Simulation summary

When CeIn3 [Pm-3m] is calculated with hybrid DFT (HSE06) (remark: in its own antiferromagnetic order), the net magnetization is 0.00 μB/atom.
Measurements on LuFe2 (Fd-3m) find a saturation moment per atom of 1 μB (upper end of the range 2.85-3.00 quoted from two earlier measurements). We ran rVV10 on C15 LuFe2 and found that its net magnetization is 0.96 μB/atom.
When pyrite-type NiS2 [Pa-3] is calculated with BLYP (remark: in its own antiferromagnetic order), the net magnetization is 0.00 μB/atom.
When C15 NbCo2 is calculated with r²SCAN0 (remark: in its own antiferromagnetic order), the net magnetization is 0.00 μB/atom.
As measured, CoPt3 (Pm-3m) has a saturation moment per atom of 0.7 μB. We ran revTPSS on L12 CoPt3 and found that its net magnetization is 0.70 μB/atom.
We ran rVV10 on LuMnO3 [P63cm, #185] and found that its net magnetization is 0.27 μB/atom.
We ran r²SCAN0 on NiCO3 [R-3c, #167] (remark: in its own antiferromagnetic order) and found that its net magnetization is 0.00 μB/atom.
When orthoferrite TmFeO3 is calculated with DFT (LDA) (remark: 4f moments left out), the net magnetization is 0.20 μB/atom.
When CeMoO4Cl [Pc] is calculated with B3LYP, the net magnetization is 0.14 μB/atom.
When MnGa4 [Im-3m, #229] is calculated with HSE06+D3 (remark: in its own antiferromagnetic order), the net magnetization is 0.00 μB/atom.
We ran r²SCAN0 on GdScS3 [Pnma] (remark: in its own antiferromagnetic order) and found that its net magnetization is 0.00 μB/atom.
Experiment gives FeCr2O4 (Fd-3m) a saturation moment per atom of 0.12 μB (spinel). When chromite (FeCr2O4) is calculated with r²SCAN+D3 (remark: D3 may have made this false; in its own antiferromagnetic order), the net magnetization is 0.00 μB/atom.
We ran vdW-DF3-opt2 on La3Se4 [I-43d] and found that its net magnetization is 0.00 μB/atom.
In the lab, Sr3Cr2O8 (monoclinic, orbitally ordered, C2/c) shows a saturation moment per atom of 0.1515 μB (single crystal, in a saturating field, 1.5 K, pulsed high-field magnetisation). We ran DFT (r2SCAN) on Sr3Cr2O8 [R-3m] and found that its net magnetization is 0.15 μB/atom.
Experimentally, GdRh (phase not stated) has a saturation moment per atom of 3.3 μB (4.2 K). When GdRh [Pm-3m] is calculated with BLYP (remark: in its own antiferromagnetic order), the net magnetization is 0.00 μB/atom.
We ran PBE+D3 on Fe2BP3O12 [P63/m] (remark: D3 may have made this false; in its own antiferromagnetic order) and found that its net magnetization is 0.00 μB/atom.